crystal  space group  system  method  remark  result  observed
Al4GeSb2Te  I-42m  -  DFT (LDA)  -  hole effective mass (harmonic mean over directions) 0.195 mₑ  -
ordered Sc0.5Al0.5N  R3m  pressurized to 8 GPa  DFT (LDA)  -  volume 11.5 Å³ per atom  -
TaVN2  Cmc21  -  PET-OMat-S (machine-learned potential)  without LO-TO splitting  ω_max(Γ) 661 cm-1  -
Ga7P2As3Sb2  R3m  -  DFT-r2SCAN  -  calculated energy gap 0.00 eV  -
ordered Mg0.6Zn0.4O  R-3m  pressurized to 6 GPa  DFT-PBEsol  -  volume 9.2 Å³ per atom  -
HfTiN2O  I4mm  -  DFT-r2SCAN  doubtful  hole effective mass (harmonic mean over directions) 0.553 mₑ  -
Cd5OTe4  I-4m2  -  DFT-r2SCAN  -  me* 0.08 mₑ  -
Ru2LuP2  I4/mmm  -  DFT-HSE06  -  wavenumber of the lowest-lying optical phonon at the Brillouin zone centre (negative if imaginary) 94.91 cm-1  -
Pb6STe5  P-3m1  -  DFT-PBEsol  without LO-TO splitting  ω_max(Γ) 182 cm-1  -
Zn2Ag2Sr  I4/mmm  -  DFT-PBEsol  -  compression modulus 59 GPa  -
LiKTe  P4/nmm  -  mBEEF  -  calculated lowest direct bandgap 3.483 eV  -
AlB2-type manganese diboride  -  uniaxially strained by +1.5% along [1-100]  MACE-MPA-0 (machine-learned potential)  -  highest phonon frequency at q = 0 for the cell used in the calculation 858.9 cm-1; E(ε) − E(0) 2.229 meV atom⁻¹; tension-positive uniaxial stress 6.600 GPa  -
ordered PbSe0.5Te0.5  R-3m  +1.5% equibiaxial strain in (0001)  DFT-PBEsol  -  E(ε) − E(0) 2.831 meV atom⁻¹; average of the two in-plane principal stresses (tension taken as positive) 0.969 GPa  -
hcp Ru  P63/mmc  +1.5% uniaxial strain along [0001]  DFT-r2SCAN  -  electronic density of states near the Fermi level (within about 0.2 eV) 0.790 states/eV per atom; mean magnitude of the group velocity on the Fermi surface 6.689 10⁵ m/s; tension-positive uniaxial stress 8.746 GPa  -
RuScCa2O6  Fm-3m  -  DFT-r2SCAN  not the ground state  calculated energy gap 0.56 eV  -
Hg7S4Se3  R3m  -  DFT-PBEsol  -  elastic stiffness coefficient c44 12.62 GPa; Poisson's ratio (Hill) 0.377; speed of sound (longitudinal, polycrystalline) 3.107 km/s; transverse wave speed cT in a polycrystalline solid 1.379 km/s; Debye temperature from elastic constants 154.8 K  -
magnesium niobate  C2/m  -  r²SCAN+D3(BJ)  doubtful: it includes the strain energy of another functional's geometry  total energy with respect to the Pbcn structure 81.89 meV atom⁻¹  -
Au2In  I4/mmm  -  MACE-MPA-0 (machine-learned potential)  -  heat of formation -0.16 eV atom⁻¹  -
WV4Zr  F-43m  -  DFT-HSE06  -  wavenumber of the lowest-lying optical phonon at the Brillouin zone centre (negative if imaginary) 155.5 cm-1  -
lithium telluride  P4/nmm  -  SG4  -  calculated energy gap 1.82 eV  -
MgCd3S3Te  R3m  -  WC  doubtful: it includes the strain energy of another functional's geometry  heat of formation -0.71 eV atom⁻¹  -
CuGeAsTe  R3m  -  DFT-r2SCAN  without LO-TO splitting  ω_max(Γ) 246 cm-1  -
epsilon-indium monoselenide  -  -1.2% equibiaxial strain in (0001)  r²SCAN+D3(BJ)  without LO-TO splitting  ω_max(Γ) 234 cm-1  unstrained InSe (P-6m2): highest zone-centre phonon 226 cm⁻¹ (Raman scattering)
Au2K3CsP2  Pm  -  DFT-r2SCAN  without LO-TO splitting  ω_max(Γ) 311 cm-1  -